Benchmark for C3H2KN5O5 (P21/c)

Volume. Experiment gives 11.49 Å³/atom (173 K, diffraction). Calculations give 11.09 Å³/atom with r²SCAN+rVV10.